Calculated properties

When BaEr2NiO5 (Immm) is measured, the ordered moment is 7.9 μB (for Er, 4 K, neutron powder diffraction).
Q: What does DFT (PBEsol) give for the barium erbium nickel oxide BaEr2NiO5 in Immm?
A: The average DOS within approximately ±0.2 eV of the Fermi level is 0.944 states/eV per atom, the degree of spin polarisation around E_F is -91.65 % and the maximum site-projected spin moment is 2.756 Bohr magnetons.

Q: What does HSE12s give for the plutonium iridium boride PuIr3B2 in P6/mmm (+2.4% biaxial strain in the (0001) plane)?
A: The average DOS within approximately ±0.2 eV of the Fermi level is 0.283 states/eV per atom, the degree of spin polarisation around E_F is 37.52 %, the maximum site-projected spin moment is 5.079 Bohr magnetons, the energy difference ΔE with respect to the unstrained lattice is 25.71 meV atom⁻¹ and the mean in-plane stress (negative in compression) is 12.25 GPa.

Q: What does mBEEF give for InGa4P2N2Sb in Cm (at 5 GPa)?
A: The average DOS within approximately ±0.2 eV of the Fermi level is 0.103 states/eV per atom.

Q: What does HLE17 give for TaRu in P4/mmm?
A: The average DOS within approximately ±0.2 eV of the Fermi level is 1.192 states/eV per atom and the Fermi-surface average of v_F is 4.385 10⁵ m/s.

Task: estimate the WC result for CaAu2 in P6/mmm.
Answer: average DOS within approximately ±0.2 eV of the Fermi level 0.302 states/eV per atom

Q: What does TPSS give for VRh3 in Pm-3m?
A: The average DOS within approximately ±0.2 eV of the Fermi level is 0.587 states/eV per atom and the Fermi-surface average of v_F is 4.864 10⁵ m/s.

Task: estimate the HSE12s result for TaPd6Al in P4/mmm.
Answer: average DOS within approximately ±0.2 eV of the Fermi level 0.128 states/eV per atom

Q: What does r2SCAN meta-GGA give for the Co-Rh compound CoRh4 in I4/m?
A: The average DOS within approximately ±0.2 eV of the Fermi level is 1.224 states/eV per atom, the degree of spin polarisation around E_F is -1.40 %, the G_H is 115.0 GPa, the Young's modulus E in the Hill approximation is 298.9 GPa, the elastic stiffness constant C11 is 379.6 GPa and the elastic stiffness constant C12 is 165.7 GPa.

Task: estimate the DFT (PBEsol) result for the Y-Ir compound Y3Ir in Cmcm (at 8 GPa).
Answer: average DOS within approximately ±0.2 eV of the Fermi level 1.060 states/eV per atom

Task: estimate the HSEsol result for Cu4AgAl5 in P4/mmm (+1.2% uniaxial strain along [110]).
Answer: average DOS within approximately ±0.2 eV of the Fermi level 0.252 states/eV per atom, energy difference ΔE with respect to the unstrained lattice 1.029 meV atom⁻¹ and uniaxial tensile stress (negative in compression) 1.974 GPa

Task: estimate the DFT (PBEsol) result for the Ir-Rh-Ni compound Ir4Rh5Ni in P4/mmm (-1.5% uniaxial strain along [001], other dimensions held).
Answer: average DOS within approximately ±0.2 eV of the Fermi level 1.197 states/eV per atom, energy difference ΔE with respect to the unstrained lattice 4.774 meV atom⁻¹ and uniaxial tensile stress (negative in compression) -7.477 GPa

Task: estimate the HSE06 hybrid DFT result for the tin carbide Sn7C in Pmm2.
Answer: average DOS within approximately ±0.2 eV of the Fermi level 0.080 states/eV per atom